Relaxed structures from a DFT study of Ni on Zr's site in Pb2ZrTiO6 (R3m)

They can include metastable forms and reference structures, such as a clean host or a free molecule. Learned potentials proposed many of the starting structures, and made any amorphous part.

A periodic cell (NiO36Pb12Ti6Zr5, charge +3, atomic moments summing to 0.9 μB), relaxed in r2SCAN with forces of up to 0.12 eV/Å left:
60
Lattice="5.7339 -6.621 -4.7477 -2.867 8.2762 -4.7477 5.7339 6.621 4.7477" pbc="T T T"
O 4.426 2.343 -7.82
O 1.545 2.614 -7.576
Ti 2.782 1.611 -6.219
O 4.21 0.665 -5.37
O 3.079 3.297 -5.372
O 5.954 -1.75 -5.267
O 7.037 5.594 -5.294
O 4.262 5.838 -5.302
O 1.277 5.647 -5.177
Pb 5.686 3.308 -4.925
Pb 2.912 -1.56 -4.832
Pb 0.096 3.248 -4.832
Zr 8.654 5.024 -3.973
Zr 5.73 -0.079 -3.901
Zr 2.925 4.976 -3.887
O 1.352 9.234 -3.021
O 1.716 3.51 -2.89
O -1.191 4.242 -2.859
O 8.382 6.729 -2.871
O 4.338 -1.097 -2.845
O 7.336 -0.77 -2.818
O 1.8 -0.276 -2.839
O 5.112 1.687 -2.838
O 7.188 3.879 -2.81
O 4.514 4.328 -2.803
O 2.653 6.709 -2.813
O 4.213 8.952 -2.811
Pb 5.986 -3.489 -2.572
Pb 0.058 7.003 -2.574
Pb 8.616 1.701 -2.487
Pb 5.77 6.643 -2.542
Pb 2.902 1.641 -2.238
Ti 5.824 3.414 -1.561
Ti 2.923 -1.767 -1.518
Ti -0.119 3.332 -1.544
Ti 8.576 -1.536 -1.425
Ti 2.953 8.2 -1.416
O 3.108 0.125 -0.55
O 1.444 2.201 -0.553
O 7.011 2.301 -0.57
O 8.723 -0.019 -0.459
O 4.066 2.562 -0.499
O 9.941 2.642 -0.529
O 5.911 4.935 -0.473
O 4.239 7.341 -0.472
O 1.33 7.632 -0.52
O 7.075 7.606 -0.534
O 2.962 9.92 -0.549
O 4.231 12.686 -0.496
Pb 0.104 0.071 -0.094
Pb 5.598 0.116 -0.111
Pb 2.831 4.751 -0.093
Ni 2.836 1.622 0.677
Zr 8.527 1.7 0.932
Zr 5.708 6.596 0.943
O 2.697 3.159 1.716
O 8.298 3.498 1.917
O 5.419 8.33 1.938
O 4.324 5.505 1.953
Pb 5.3 3.113 2.175

A periodic cell (NiO36Pb12Ti6Zr5, charge +6), relaxed in r2SCAN with forces of up to 0.13 eV/Å left:
60
Lattice="5.7339 -6.621 -4.7477 -2.867 8.2762 -4.7477 5.7339 6.621 4.7477" pbc="T T T"
Ti 2.744 1.6 -6.26
O 4.384 0.585 -5.504
O 3.147 3.287 -5.406
O 7.186 5.721 -5.383
O 1.416 5.646 -5.339
Pb 5.703 3.53 -5.208
O -1.318 6.094 -5.058
O 4.416 5.867 -5.046
Zr 2.862 4.949 -3.96
Zr 8.727 5.067 -3.952
Zr 5.65 0.044 -3.821
O -1.158 8.678 -3.106
O 4.198 -1.052 -2.987
O 1.348 9.183 -3.042
O 1.617 3.485 -2.947
O 7.178 3.952 -2.891
O 4.183 8.847 -2.911
O 7.211 -0.895 -2.793
O -1.179 4.264 -2.767
O 2.303 6.637 -2.811
O 8.326 6.698 -2.801
O 4.304 4.103 -2.68
O 7.259 9.179 -2.748
Pb 5.622 -3.477 -2.588
O 5.21 1.638 -2.606
Pb 8.627 1.647 -2.574
Pb 5.811 6.623 -2.561
Pb 0.258 7.153 -2.305
Pb 3.066 2.096 -2.148
Ti 2.821 -1.801 -1.677
Ti -0.128 3.237 -1.615
Ti 5.919 3.463 -1.649
Ti 8.604 -1.58 -1.376
Ti 3.023 8.324 -1.399
O 3.068 0.4 -0.73
O 0.584 5.032 -0.668
O 8.806 0.028 -0.587
O 7.028 2.356 -0.552
O 5.975 5.008 -0.602
O 3.101 9.98 -0.559
O 4.3 7.418 -0.529
O 1.371 7.769 -0.452
O 1.431 2.422 -0.373
O 9.976 2.732 -0.446
O 7.201 7.576 -0.38
Pb 0.284 -0.004 -0.256
Pb 5.549 0.04 -0.16
O 3.933 2.886 -0.199
Pb 8.601 4.983 -0.233
Pb 5.807 9.882 -0.219
Pb 2.483 4.549 0.291
Ni 2.807 1.638 0.748
Zr 8.526 1.615 0.837
Zr 5.717 6.539 0.886
O 4.076 5.4 1.626
O 2.515 3.02 1.994
Pb 5.49 3.186 2.019
O 8.36 3.302 2.012
O 7.16 5.75 2.026
O 5.41 8.242 2.071

A periodic cell (NiO36Pb12Ti6Zr5, charge +5, atomic moments summing to 0.9 μB), relaxed in r2SCAN with forces of up to 0.23 eV/Å left:
60
Lattice="5.7339 -6.621 -4.7477 -2.867 8.2762 -4.7477 5.7339 6.621 4.7477" pbc="T T T"
O 4.521 2.158 -7.833
Ti 2.78 1.592 -6.233
O 4.287 0.633 -5.389
O 3.125 3.295 -5.412
O 7.17 5.7 -5.387
Pb 5.72 3.454 -5.325
O 1.403 5.678 -5.279
O 4.401 5.851 -5.098
O -1.349 6.096 -5.088
Zr 5.64 0.07 -3.86
Zr 2.891 4.983 -3.926
O 4.235 -1.066 -2.95
O 1.361 9.254 -3.026
O 1.608 3.511 -2.938
O 7.172 3.942 -2.898
O 4.195 8.913 -2.885
O 7.238 -0.875 -2.817
O -1.203 4.233 -2.782
O 2.551 6.677 -2.791
O 8.359 6.694 -2.81
O 7.254 9.18 -2.763
O 4.292 4.064 -2.668
Pb 5.63 -3.488 -2.572
O 5.216 1.63 -2.578
Pb 8.624 1.642 -2.579
Pb 5.821 6.662 -2.53
Pb 0.179 6.943 -2.47
Pb 3.056 2.104 -2.137
Ti 2.845 -1.788 -1.668
Ti 5.924 3.464 -1.651
Ti -0.133 3.24 -1.615
Ti 8.603 -1.59 -1.384
Ti 2.966 8.25 -1.413
O 3.076 0.414 -0.699
O 8.794 0.023 -0.588
O 7.035 2.373 -0.55
O 0.553 4.979 -0.631
O 5.973 5.025 -0.619
O 3.041 9.968 -0.581
O 9.981 2.725 -0.453
O 4.269 7.42 -0.496
O 1.349 7.697 -0.473
O 1.444 2.414 -0.395
O 7.142 7.594 -0.427
Pb 0.274 0.012 -0.212
O 3.928 2.91 -0.196
Pb 8.605 5.015 -0.197
Pb 5.825 9.866 -0.222
Pb 5.554 0.042 -0.12
Pb 2.487 4.565 0.289
Zr 8.547 1.611 0.844
Ni 2.802 1.662 0.753
Zr 2.962 11.662 0.761
Zr 5.714 6.536 0.889
O 4.086 5.402 1.632
O 2.49 3.053 1.98
Pb 5.542 3.115 2.037
O 8.39 3.319 2.023
O 7.221 5.798 1.989
O 5.428 8.234 2.069

A periodic cell (NiO36Pb12Ti6Zr5, charge +6), relaxed in r2SCAN with forces of up to 0.10 eV/Å left:
60
Lattice="5.7339 -6.621 -4.7477 -2.867 8.2762 -4.7477 5.7339 6.621 4.7477" pbc="T T T"
O 1.597 2.622 -7.522
Ti 2.772 1.632 -6.244
O 4.409 0.575 -5.464
O 3.162 3.297 -5.357
O 7.106 5.658 -5.275
O 1.338 5.635 -5.244
O 4.311 5.894 -5.155
Pb 5.75 3.511 -5.047
Pb 0.108 3.26 -4.856
Zr 8.761 5.054 -3.869
Zr 5.691 0.069 -3.779
Zr 2.924 4.894 -3.846
O -1.134 8.657 -3.073
O 1.382 9.236 -2.976
O 4.317 -1.06 -2.897
O 1.769 3.404 -2.883
O 7.324 -0.829 -2.808
O 7.251 3.9 -2.775
O 4.534 4.388 -2.752
O 2.32 6.633 -2.755
O 8.369 6.719 -2.794
O 4.218 8.902 -2.807
O 1.713 -0.32 -2.726
O 5.089 1.702 -2.655
O -1.029 4.409 -2.745
Pb 5.734 -3.403 -2.502
Pb 8.621 1.673 -2.487
Pb 5.825 6.607 -2.53
Pb 0.271 7.159 -2.285
Pb 2.842 1.626 -2.186
Ti -0.069 3.252 -1.552
Ti 5.876 3.454 -1.58
Ti 2.906 -1.774 -1.517
Ti 8.595 -1.564 -1.32
Ti 3.041 8.304 -1.34
O 3.218 0.209 -0.555
O 0.681 4.926 -0.57
O 8.776 0.029 -0.486
O 1.374 2.134 -0.454
O 6.986 2.318 -0.504
O 9.971 2.749 -0.475
O 6.016 4.981 -0.477
O 4.292 7.348 -0.482
O 3.098 9.943 -0.458
O 4.292 12.685 -0.451
O 7.175 7.632 -0.434
O 1.377 7.765 -0.426
O 3.869 2.848 -0.344
Pb 0.139 0.006 -0.14
Pb 5.632 0.047 -0.088
Pb 8.626 5.002 -0.123
Pb 2.624 4.566 0.301
Ni 2.826 1.584 0.748
Zr 8.542 1.682 0.917
Zr 5.717 6.567 0.915
O 4.194 5.391 1.746
O 2.491 3.019 1.902
O 8.314 3.462 1.943
O 5.388 8.35 1.992
Pb 5.503 3.115 2.157

A periodic cell (NiO36Pb12Ti6Zr5, charge +5, atomic moments summing to 0.9 μB), relaxed in r2SCAN with forces of up to 0.16 eV/Å left:
60
Lattice="5.7339 -6.621 -4.7477 -2.867 8.2762 -4.7477 5.7339 6.621 4.7477" pbc="T T T"
O 3.11 0.34 -7.952
O 4.517 2.825 -7.589
Ti 2.754 1.623 -6.111
O 4.314 0.829 -5.366
O 7.099 5.635 -5.371
O 4.316 5.618 -5.34
O 1.327 5.906 -5.201
O 5.479 -1.84 -5.076
O 2.695 3.198 -5.112
Pb 5.615 3.359 -4.907
Pb 6.025 -6.048 -4.505
Zr 5.73 -0.009 -3.906
Zr 2.821 4.979 -3.866
Zr 8.584 5.032 -3.925
O 1.417 9.116 -3.082
O 3.167 -3.146 -2.984
O 0.352 1.723 -2.888
O 5.941 1.783 -2.87
O 3.036 6.81 -2.856
O 7.195 -1.08 -2.845
O 4.383 4.129 -2.818
O 7.354 9.101 -2.84
O 1.325 4.254 -2.652
O 7.1 4.321 -2.73
Pb -0.02 7.057 -2.657
O 4.078 9.485 -2.695
Pb 5.877 -3.23 -2.555
O 4.158 -0.542 -2.622
Pb 8.616 1.672 -2.554
Pb 5.645 6.367 -2.506
Pb 2.712 1.427 -2.35
Pb 2.534 11.082 -2.271
Ti 2.812 -1.883 -1.675
Ti 5.771 3.245 -1.57
Ti -0.011 3.47 -1.593
Ti 8.562 -1.539 -1.427
Ti 2.917 8.093 -1.404
O 4.181 12.049 -0.897
O 4.275 2.171 -0.688
O 10.306 2.008 -0.584
O 7.309 2.588 -0.568
O 1.46 7.293 -0.58
O 7.197 7.26 -0.598
O 2.594 9.822 -0.454
O 2.394 0.088 -0.359
O 1.581 2.522 -0.363
O 5.57 4.864 -0.45
O 4.334 7.535 -0.422
O 8.375 -0.1 -0.347
Pb 5.59 -0.017 -0.234
Pb 2.903 4.767 -0.172
Pb 8.539 4.961 -0.199
Pb 5.774 9.793 -0.099
Ni 2.967 1.697 0.683
Zr 8.566 1.627 0.862
Zr 5.696 6.46 0.966
O 3.427 3.233 1.595
O 7.287 5.702 1.906
O 4.289 10.575 1.968
O 4.152 5.861 2.08

A periodic cell (NiO36Pb12Ti6Zr5, charge +4), relaxed in r2SCAN with forces of up to 0.24 eV/Å left:
60
Lattice="5.7339 -6.621 -4.7477 -2.867 8.2762 -4.7477 5.7339 6.621 4.7477" pbc="T T T"
Pb 3.041 1.941 -9.205
O 3.137 0.278 -7.737
O 4.252 2.943 -7.66
Ti 2.73 1.597 -6.087
Pb 5.822 3.168 -5.556
O 4.3 5.706 -5.344
O 4.273 0.939 -5.24
O 2.582 3.247 -5.207
O 4.737 -4.587 -5.134
O 5.415 -1.79 -5.13
O 1.34 6.025 -5.059
O 7.119 5.994 -5.086
Pb 0.039 3.355 -4.829
Zr 5.685 -0.015 -3.97
Zr 8.594 4.994 -3.963
Zr 2.905 4.956 -3.888
O 7.357 -1.125 -3.14
O 1.093 8.9 -2.997
O 3.107 -3.258 -2.776
O 4.307 3.967 -2.779
O 1.245 4.232 -2.779
Pb 0.126 6.708 -2.766
O 7.217 8.886 -2.835
Pb 5.86 -3.224 -2.707
O 0.231 1.738 -2.749
O 5.988 1.683 -2.704
O 2.969 6.694 -2.722
O 4.141 9.184 -2.743
O 4.254 -0.68 -2.6
O 7.045 4.362 -2.576
Pb 8.565 1.59 -2.539
Pb 5.64 6.465 -2.491
Pb 2.891 1.674 -2.393
Ti 5.77 3.256 -1.704
Ti 2.898 -1.797 -1.622
Ti -0.028 3.43 -1.596
Ti 2.945 8.164 -1.408
Ti 8.613 -1.581 -1.346
O 8.343 0.034 -0.55
O 7.153 7.183 -0.57
O 1.388 7.479 -0.546
O 2.609 9.978 -0.546
O 4.36 12.272 -0.516
O 2.268 0.278 -0.413
O 4.315 2.175 -0.448
O 7.312 2.704 -0.442
O 5.186 4.923 -0.422
O 1.807 2.982 -0.34
O 4.269 7.602 -0.328
Pb 8.538 4.89 -0.229
Pb 5.519 0.052 -0.123
Pb 3.15 4.622 0.224
Ni 2.855 1.723 0.739
Zr 8.538 1.595 0.892
Zr 5.759 6.634 1.029
O 3.276 3.16 1.869
O 7.243 5.6 1.901
O 4.178 5.758 2.013
O 4.218 10.547 2.053
Pb 5.773 3.162 2.161

A periodic cell (NiO36Pb12Ti6Zr5, charge +4), relaxed in r2SCAN with forces of up to 0.12 eV/Å left:
60
Lattice="5.7339 -6.621 -4.7477 -2.867 8.2762 -4.7477 5.7339 6.621 4.7477" pbc="T T T"
O 4.362 2.467 -7.862
O 3.325 0.059 -7.48
Ti 2.661 1.65 -6.182
O 5.545 -1.369 -5.674
O 2.751 3.344 -5.388
O 4.247 5.803 -5.414
O 4.358 1.104 -5.241
Pb 0.049 3.612 -5.057
O 1.248 5.919 -5.06
Pb 5.705 3.353 -5.029
O 7.032 5.936 -5.025
Zr 8.592 4.999 -3.955
Zr 5.799 -0.028 -3.913
Zr 2.838 4.999 -3.909
O 7.369 -1.207 -3.242
O 1.113 8.69 -3.152
O 4.296 -0.919 -2.858
O 1.365 3.962 -2.903
O 4.376 4.034 -2.941
O 7.251 8.892 -2.864
O 5.914 1.673 -2.75
O 3.03 6.712 -2.796
O 4.096 9.175 -2.838
Pb 6.104 -3.468 -2.714
O 7.111 4.231 -2.633
Pb 2.857 1.803 -2.472
Pb 8.753 1.752 -2.535
Pb 5.513 6.399 -2.496
Pb -0.238 7.134 -2.32
Ti -0.065 3.454 -1.707
Ti 2.933 -1.601 -1.562
Ti 5.851 3.217 -1.619
Ti 8.628 -1.551 -1.361
Ti 2.972 8.257 -1.425
O 2.655 0.153 -0.682
O 1.33 7.555 -0.687
O 8.447 0.08 -0.6
O 2.677 9.977 -0.567
O 4.244 12.421 -0.553
O 10.045 2.651 -0.469
O 5.21 4.961 -0.527
O 7.153 7.346 -0.494
O 4.253 2.388 -0.432
O 7.141 2.659 -0.408
O 1.692 2.818 -0.375
O 4.244 7.624 -0.331
Pb 0.209 -0.01 -0.218
Pb 8.677 4.879 -0.131
Pb 5.663 0.035 -0.049
Pb 3.218 4.388 0.242
Ni 2.864 1.54 0.653
Zr 8.674 1.654 0.882
Zr 5.743 6.642 0.954
O 7.217 5.62 1.846
O 4.34 10.498 1.781
O 2.989 2.939 1.889
O 4.199 5.566 1.949
O 8.614 3.317 2.063
Pb 5.952 3.248 2.161
O 5.772 8.207 2.219

A periodic cell (NiO36Pb12Ti6Zr5, charge +2), relaxed in r2SCAN with forces of up to 0.15 eV/Å left:
60
Lattice="5.7339 -6.621 -4.7477 -2.867 8.2762 -4.7477 5.7339 6.621 4.7477" pbc="T T T"
O 4.487 2.499 -7.795
O 1.629 2.601 -7.54
Ti 2.743 1.586 -6.204
O 4.268 0.725 -5.363
O 3.076 3.281 -5.288
O 7.117 5.648 -5.336
O 1.427 5.709 -5.274
O 4.367 5.758 -5.299
O 5.821 -1.777 -5.158
Pb 5.591 3.323 -4.889
Pb 2.963 -1.516 -4.822
Zr 5.852 -0.063 -3.954
Zr 8.554 5.085 -3.958
Zr 2.816 4.894 -3.869
O 5.347 1.759 -2.865
O 2.896 6.739 -2.875
O 8.588 6.795 -2.874
O 1.486 9.207 -2.896
O 7.308 -0.861 -2.809
O 4.218 -0.736 -2.807
O 1.415 3.938 -2.781
O 7.149 3.992 -2.812
O 4.431 4.267 -2.763
O 4.309 9.054 -2.788
O 1.672 -0.369 -2.692
Pb 5.452 6.583 -2.565
Pb -0.095 7.028 -2.65
Pb 6.088 -3.502 -2.531
Pb 8.694 1.759 -2.472
Pb 3.209 1.281 -2.183
Ti -0.1 3.441 -1.671
Ti 2.924 -1.816 -1.481
Ti 5.872 3.389 -1.536
Ti 2.887 8.266 -1.456
Ti 8.604 -1.527 -1.438
O 1.73 2.183 -0.645
O 7.163 2.417 -0.564
O 4.285 2.4 -0.492
O 10.081 2.475 -0.547
O 4.28 7.406 -0.546
O 7.133 7.513 -0.493
O 1.398 7.572 -0.52
O 3.03 9.904 -0.485
O 4.347 12.521 -0.465
O 3.162 -0.002 -0.366
O 8.684 -0.023 -0.44
O 5.812 4.916 -0.438
Pb 2.887 4.654 -0.172
Pb 5.582 9.828 -0.172
Pb 0.157 0.214 -0.12
Pb 5.721 0.031 -0.02
Ni 2.98 1.601 0.694
Zr 8.644 1.707 0.905
Zr 5.698 6.608 0.924
O 2.867 3.186 1.649
O 5.46 8.411 1.833
O 8.517 3.534 1.872
O 4.281 5.617 1.953
O 4.359 10.835 1.982
Pb 5.384 3.146 2.13

A periodic cell (NiO36Pb12Ti6Zr5, charge -3, atomic moments summing to 1.1 μB), relaxed in r2SCAN with forces of up to 0.19 eV/Å left:
60
Lattice="5.7339 -6.621 -4.7477 -2.867 8.2762 -4.7477 5.7339 6.621 4.7477" pbc="T T T"
O 4.278 2.445 -7.605
Ti 2.803 1.602 -6.208
O 4.35 0.877 -5.285
O 2.956 3.314 -5.288
O 7.153 5.748 -5.294
O 5.677 -1.702 -5.199
O 1.386 5.826 -5.204
O 4.316 5.78 -5.231
Pb 5.648 3.292 -4.744
Zr 5.704 -0.041 -3.869
Zr 2.762 4.92 -3.898
Zr 8.546 5.019 -3.847
O 4.383 4.112 -2.856
O 4.232 9.04 -2.861
O 7.205 -0.858 -2.803
O 4.124 -0.844 -2.85
O 5.687 1.738 -2.823
O 1.341 4.039 -2.8
O 7.102 4.049 -2.831
O 2.989 6.654 -2.828
O 8.682 6.711 -2.789
O 1.517 8.911 -2.833
O 7.28 9.084 -2.782
Pb 6.094 -3.557 -2.558
Pb -0.091 7.03 -2.553
Pb 5.448 6.522 -2.479
Pb 8.551 1.687 -2.405
Pb 2.823 1.633 -2.252
Ti 2.9 -1.715 -1.502
Ti 8.575 -1.675 -1.481
Ti 5.69 3.269 -1.477
Ti -0.049 3.378 -1.514
Ti 2.784 8.278 -1.494
O 2.733 -0.059 -0.567
O 9.945 2.504 -0.564
O 5.693 4.967 -0.572
O 4.353 7.474 -0.56
O 4.279 12.346 -0.557
O 8.558 0.007 -0.544
O 1.304 2.424 -0.547
O 4.268 2.498 -0.508
O 7.115 2.462 -0.516
O 1.436 7.437 -0.482
O 2.925 9.931 -0.531
O 7.225 7.435 -0.445
Pb 0.32 0.195 -0.07
Pb 5.694 0.055 0.025
Pb 2.829 4.793 0.044
Pb 8.553 4.916 0.008
Pb 5.523 9.859 -0.044
Zr 8.657 1.598 0.895
Ni 2.99 1.703 0.914
Zr 5.687 6.602 0.876
O 2.733 3.43 1.929
O 8.543 3.383 1.879
O 7.144 5.645 1.895
O 4.182 5.682 1.879
O 5.652 8.328 1.901
O 4.342 10.664 1.867
Pb 5.752 3.347 2.335

A periodic cell (NiO36Pb12Ti6Zr5, charge -3, atomic moments summing to 1 μB), relaxed in r2SCAN with forces of up to 0.20 eV/Å left:
60
Lattice="5.7339 -6.621 -4.7477 -2.867 8.2762 -4.7477 5.7339 6.621 4.7477" pbc="T T T"
O 4.188 2.181 -7.572
Ti 2.895 1.644 -6.234
O 4.26 0.778 -5.262
O 2.779 3.27 -5.284
O 4.362 5.693 -5.314
O 1.451 5.751 -5.284
O 7.176 5.785 -5.317
O 5.621 -1.759 -5.188
Pb 3.039 -1.65 -4.807
Pb 0.163 3.246 -4.809
Pb 5.777 3.341 -4.781
Zr 8.686 4.944 -3.952
Zr 5.799 0.015 -3.917
Zr 2.892 4.983 -3.874
O 7.251 -0.948 -2.872
O 5.85 1.772 -2.913
O 4.354 4.038 -2.859
O 1.334 4.085 -2.863
O 7.014 4.206 -2.934
O 7.245 9.034 -2.885
O 4.293 -0.859 -2.848
O 8.44 6.638 -2.848
O 2.87 6.701 -2.843
O 1.536 9.017 -2.814
O 4.232 9.104 -2.768
Pb 0.096 7.104 -2.677
Pb 5.678 -3.193 -2.507
Pb 8.847 1.62 -2.495
Pb 5.955 6.538 -2.512
Pb 2.914 1.655 -2.156
Ti 2.833 -1.735 -1.524
Ti 8.612 -1.664 -1.498
Ti 5.845 3.298 -1.539
Ti 0.044 3.355 -1.512
Ti 2.943 8.215 -1.499
O 2.992 -0.133 -0.556
O 10.125 2.336 -0.57
O 4.517 2.409 -0.59
O 1.441 2.523 -0.557
O 7.29 2.563 -0.591
O 5.713 4.96 -0.562
O 1.443 7.37 -0.589
O 7.116 7.445 -0.575
O 8.646 -0.026 -0.531
O 4.281 7.432 -0.478
O 2.745 9.877 -0.516
O 4.384 12.36 -0.485
Pb 5.352 0.141 -0.099
Pb -0.014 0.086 -0.034
Pb 2.974 4.941 -0.036
Zr 8.557 1.612 0.854
Zr 5.826 6.56 0.871
Ni 2.06 2.098 1.247
O 8.76 3.405 1.821
O 3.109 3.541 1.833
O 7.316 5.724 1.913
O 4.22 5.884 1.9
O 5.757 8.345 1.855
O 4.297 10.595 1.933
Pb 5.335 2.962 2.086

A periodic cell (NiO36Pb12Ti6Zr5, charge -4), relaxed in r2SCAN with forces of up to 0.18 eV/Å left:
60
Lattice="5.7339 -6.621 -4.7477 -2.867 8.2762 -4.7477 5.7339 6.621 4.7477" pbc="T T T"
O 4.182 2.296 -7.595
Ti 2.946 1.69 -6.244
O 5.846 -1.73 -5.273
O 2.813 3.333 -5.32
O 4.208 5.887 -5.287
O 4.237 0.84 -5.191
O 1.343 5.751 -5.183
Pb 5.941 3.365 -5.053
O 7.027 5.922 -4.979
Pb 0.207 3.158 -4.842
Zr 5.751 0.025 -3.977
Zr 8.681 5.023 -3.952
Zr 2.903 5.006 -3.869
O 7.273 -0.968 -2.918
O 1.437 3.945 -2.857
O 7.2 3.944 -2.946
O 4.447 4.085 -2.867
Pb 0.083 7.256 -2.922
O 1.617 8.992 -2.909
O 7.214 8.977 -2.908
O 4.333 -0.925 -2.842
O 4.278 9.058 -2.79
O 5.881 1.623 -2.742
O 2.837 6.658 -2.741
O 8.474 6.564 -2.642
Pb 6 6.749 -2.55
Pb 5.77 -3.134 -2.521
Pb 8.481 1.741 -2.505
Pb 2.82 1.585 -2.274
O 0.209 11.45 -2.314
Ti -0.053 3.364 -1.582
Ti 5.762 3.385 -1.646
Ti 2.844 -1.755 -1.538
Ti 2.929 8.213 -1.547
Ti 8.615 -1.646 -1.433
O 1.317 2.257 -0.657
O 2.705 10.028 -0.654
O 3.037 -0.104 -0.582
O 8.6 0.068 -0.612
O 4.543 2.472 -0.564
O 7.295 2.589 -0.572
O 5.935 5.012 -0.624
O 10.102 2.457 -0.518
O 4.294 7.537 -0.455
O 1.413 7.596 -0.523
O 7.089 7.58 -0.519
O 4.297 12.538 -0.48
Pb 5.422 0.224 -0.28
Pb 0.071 0.281 -0.125
Pb 2.712 4.798 -0.086
Pb 8.525 4.987 -0.08
Zr 8.553 1.66 0.833
Zr 5.671 6.55 0.865
Ni 2.135 2.568 0.98
Pb 5.309 2.954 1.937
O 8.634 3.412 1.879
O 4.248 5.564 1.896
O 7.332 5.831 1.86
O 5.716 8.286 1.887
O 4.369 10.625 1.879

A periodic cell (NiO36Pb12Ti6Zr5, charge -4), relaxed in r2SCAN with forces of up to 0.14 eV/Å left:
60
Lattice="5.7339 -6.621 -4.7477 -2.867 8.2762 -4.7477 5.7339 6.621 4.7477" pbc="T T T"
O 4.133 2.35 -7.609
O 5.484 4.872 -7.066
Ti 2.809 1.57 -6.235
O 4.386 0.965 -5.257
O 3.043 3.388 -5.328
O 7.24 5.845 -5.27
O 5.582 -1.683 -5.236
O 1.482 5.877 -5.223
O 4.402 5.962 -4.954
Pb 5.532 3.261 -4.901
Pb 3.022 -1.751 -4.791
Zr 5.79 -0.033 -3.886
Zr 2.777 4.951 -3.885
Zr 8.55 5.032 -3.873
O 4.151 -0.765 -2.869
O 4.357 4.044 -2.853
O 4.242 8.984 -2.87
O 7.219 -0.97 -2.785
O 5.755 1.699 -2.809
O 1.304 4.04 -2.833
O 7.113 4.071 -2.8
O 1.538 8.889 -2.801
Pb 6.107 -3.673 -2.7
O 2.984 6.587 -2.671
O 8.63 6.624 -2.651
Pb -0.083 7.19 -2.739
O 7.202 9.045 -2.702
Pb 5.395 6.581 -2.571
Pb 8.744 1.68 -2.445
Pb 2.961 1.527 -2.292
Ti 5.813 3.287 -1.567
Ti -0.007 3.397 -1.557
Ti 2.896 -1.782 -1.501
Ti 2.795 8.287 -1.474
Ti 8.527 -1.656 -1.413
O 2.773 -0.105 -0.583
O 8.646 0.073 -0.568
O 4.407 2.272 -0.643
O 5.591 4.944 -0.557
O 1.226 2.438 -0.545
O 7.123 2.508 -0.456
O 9.92 2.563 -0.54
O 4.388 7.557 -0.51
O 2.939 9.942 -0.548
O 1.474 7.496 -0.435
O 7.252 7.481 -0.35
O 4.438 12.362 -0.378
Pb 0.426 0.236 -0.212
Pb 5.558 0.174 -0.055
Pb 2.985 4.888 -0.079
Pb 5.489 9.826 -0.094
Zr 8.641 1.591 0.893
Ni 3.513 2.612 0.945
Zr 5.766 6.574 0.865
O 8.655 3.396 1.901
O 4.192 5.632 1.855
O 4.288 10.57 1.854
O 7.154 5.653 1.977
O 5.577 8.271 1.966
Pb 5.59 3.397 2.229

A periodic cell (NiO36Pb12Ti6Zr5, charge +4), relaxed in r2SCAN with forces of up to 0.20 eV/Å left:
60
Lattice="5.7339 -6.621 -4.7477 -2.867 8.2762 -4.7477 5.7339 6.621 4.7477" pbc="T T T"
O 4.503 2.233 -7.698
O 1.571 2.577 -7.537
Ti 2.818 1.64 -6.203
Pb 5.811 3.325 -5.498
O 4.258 0.646 -5.292
O 3.099 3.312 -5.347
O 7.102 5.651 -5.289
O 1.351 5.687 -5.174
O 4.301 5.891 -5.22
Pb 2.906 -1.57 -4.866
Pb 0.15 3.247 -4.831
Zr 8.684 4.978 -3.94
Zr 5.655 0.122 -3.826
Zr 3.022 4.941 -3.813
O 1.776 3.447 -2.868
O 1.364 9.429 -2.912
O 4.366 -1.055 -2.834
O 7.351 -0.774 -2.846
O 7.265 3.884 -2.759
O -1.119 4.271 -2.766
O 2.684 6.722 -2.787
O 8.438 6.671 -2.781
O 4.233 9.001 -2.77
O 1.77 -0.319 -2.738
O 5.092 1.709 -2.595
O 4.531 4.393 -2.639
Pb 0.052 6.792 -2.591
Pb 5.72 -3.391 -2.511
Pb 8.642 1.661 -2.509
Pb 5.819 6.634 -2.493
Pb 2.843 1.656 -2.155
Ti 5.896 3.453 -1.606
Ti 2.942 -1.76 -1.506
Ti -0.077 3.238 -1.531
Ti 2.958 8.152 -1.391
Ti 8.617 -1.576 -1.339
O 8.774 0.019 -0.494
O 3.185 0.239 -0.481
O 1.355 2.122 -0.478
O 6.99 2.323 -0.482
O 9.98 2.715 -0.465
O 0.615 4.849 -0.519
O 6.071 4.983 -0.458
O 7.11 7.636 -0.47
O 3.017 9.921 -0.516
O 4.234 7.28 -0.445
O 1.358 7.683 -0.447
O 4.322 12.66 -0.43
O 3.815 2.891 -0.339
Pb 0.145 0.018 -0.037
Pb 5.625 0.05 -0.033
Pb 2.638 4.669 0.277
Ni 2.781 1.668 0.774
Zr 8.558 1.666 0.916
Zr 5.745 6.57 0.922
O 4.199 5.416 1.754
O 2.44 3.132 1.873
O 8.385 3.469 1.971
O 5.428 8.31 1.992
Pb 5.656 3.082 2.137
